{"compound": "TiO2-II", "space_group": "Pbcn, #60", "method": "LAK", "calculated Eg [eV]": 3.13, "expt.": "TiO2 (Pbcn): band gap = 3.18 eV (powder, nanostructure, valence-loss EELS and UV-VIS diffuse reflectance)"}
{"compound": "La2CuO4", "space_group": "Cmce", "system": "+3% uniaxial strain along [010], other dimensions held", "method": "vdW-DF", "calculated Eg [eV]": 0.00}